Formula & Space group & Case & Functional & Remark & Result & expt. \\
\hline
Y$_7$Ni$_2$Se$_2$ & Imm2 & - & HISS & - & volume per atom 24.9 Å^3/atom & - \\
MnFe$_2$Ni$_3$ & Amm2 & (010) surface plane, 6.9 Å thick film & PBEsol & - & density of states N(E) averaged over approximately E$_F$ ± 0.2 eV 1.195 states/eV per atom; spin polarization near the Fermi level -34.38 %; largest on-site spin moment 3.671 μ_B & - \\
HfZrO4 & I41/a & neutral Zr vacancy, 24-atom cell, from the pure elements & LDA & doubtful: it includes the strain energy of another functional's geometry & E$_{form}$ 17.73 eV & - \\
(1 0 0)-oriented tetragonal YCuBi₂ surface & P4/nmm, tetragonal & thickness t = 4.5 Å & N12 & - & workfunction 3.66 eV & - \\
CdHg$_2$S$_3$ & Imm2 & (100) surface plane, 6.2 Å thick film & r2SCAN+SOC & doubtful: it includes the strain energy of another functional's geometry & surface energy per unit area 0.35 J/m² & - \\
RbMgBi & P4/nmm & (100) surface plane, 12.4 Å thick film & WC & - & E$_{vac}$ − E$_{VBM}$ 3.35 eV & - \\
Y$_3$IrNi$_2$Al$_3$ & P-62m & - & OFR2 & - & volume per atom 18.2 Å^3/atom & - \\
Cu2HgSnS4 & I-42m & - & HSE06 & - & theoretical largest gap near E$_F$ 0.797 eV; theoretical energy of the lowest unoccupied state relative to the highest occupied state 0.797 eV & optical gap = 0.9 eV (at an unstated temperature) \\
Sb$_3$Se$_2$S & P1 & - & PET-MAD-S 1.6 (machine-learned potential) & doubtful: it includes the strain energy of another functional's geometry & enthalpy of mixing ΔH$_{mix}$ from the Imm2 end members SbSe and SbS 2.405 meV per atom & - \\
Zr$_3$GeO$_8$ & I-42m & $\mathrm{Sr_{Zr}}$ (8-fold site), 1 of 6 replaced & LDA & doubtful: it includes the strain energy of another functional's geometry & substitution energy 7.31 eV & - \\
NbWS$_3$Te & Pmm2 & $\mathrm{Sb_{W}}$ (10-fold site), 1 of 4 replaced & r2SCAN+SOC & - & density of states N(E) averaged over approximately E$_F$ ± 0.4 eV 0.364 states/eV per atom & - \\
Ga$_2$B$_4$As$_3$Sb$_3$ & P3m1 & $\mathrm{V_{As}}^{0}$ (next to 1 B), supercell of 36 atoms & PBEsol & doubtful & total magnetic moment per cell 1 μ_B & - \\